DFT results

According to optB88-vdW, Se₃Cl₂ [No. 14] has a calculated lowest direct bandgap of 1.560 eV. According to HSE06@PBE, a sheet of GaTe (+1% uniaxial strain in its plane, at right angles to a shortest lattice vector) has a calculated lowest direct bandgap of 2.123 eV. According to LDA, Sn₃Ge₅Se₇Te [No. 6] (+1.8% shear strain between [100] and [010]) has a calculated lowest direct bandgap of 0.344 eV. According to PBE, a sheet of InSe (+2% biaxial strain in its plane) has a calculated lowest direct bandgap of 1.149 eV. According to PBE, ordered Mg₀.₂₅Hg₀.₇₅S [No. 38] has a calculated lowest direct bandgap of 0.152 eV. At the r2SCANh level, ordered Al₀.₂₅In₀.₇₅P [No. 215] shows a calculated lowest direct bandgap of 2.068 eV. Measurements on Al0.25In0.75P (alloy, P63mc) find a band gap of 2.05 eV (nanostructure, 300 K, cathodoluminescence). According to HSE06@PBE, WMoS₂Se₂ [No. 6] (+2% biaxial strain in the (001) plane) has a calculated lowest direct bandgap of 1.400 eV. Measurements on WMoS2Se2 (alloy, P63/mmc) find an optical gap of 1.74 eV (nanostructure, UV-Vis absorbance). According to LDA, ordered Ga₁.₅Al₀.₅O₃ [No. 8] has a calculated lowest direct bandgap of 2.314 eV. Experimentally, Ga1.5Al0.5O3 (alloy, monoclinic beta, C2/m) has a band gap of 5.15 eV (film, XPS energy loss onset). At the PBEsol level, K₃BaSe₂I [No. 123] (on the lattice of K3BaSe2Br) shows a calculated lowest direct bandgap of 1.071 eV. According to PBEsol, HfOS [P213] (+0.75% biaxial strain in the (001) plane) has a calculated lowest direct bandgap of 3.469 eV. According to HSE06, trigonal Se [P3221] has a calculated lowest direct bandgap of 1.147 eV. Experiment gives it a smallest direct gap of 1.95 eV (at an unstated temperature). At the HSE06 level, wurtzite InN [No. 186] shows a calculated lowest direct bandgap of 0.829 eV. When InN (P63mc) is measured, the band gap is 0.7 eV (approximate). At the rSCAN level, CdS [No. 186] shows a calculated lowest direct bandgap of 1.548 eV. In experiments on CdS (sphalerite, F-43m), the band gap is 2.4 eV. At the HSE06@PBE level, chalcopyrite AgAlSe2 [I-42d] (at 1.5 GPa) shows a calculated lowest direct bandgap of 2.192 eV. As measured, AgAlSe2 (I-42d) at ambient pressure has a band gap of 2.55 eV. According to revPBE+D3(BJ), CuPt-ordered Ga2PAs [R3m] (+1% uniaxial strain along [11-20]) has a calculated lowest direct bandgap of 0.668 eV. In experiments on GaP0.5As0.5 (alloy, F-43m), the smallest direct gap is 2.04 eV (polycrystal, 1e+17 carriers per cm³, 300 K, electroreflectance). According to PBE0, SnSiSSe₃ [No. 156] (remark: doubtful: the step to a band edge, which was taken from another method's bands, may not hold here) has a calculated lowest direct bandgap of 2.009 eV.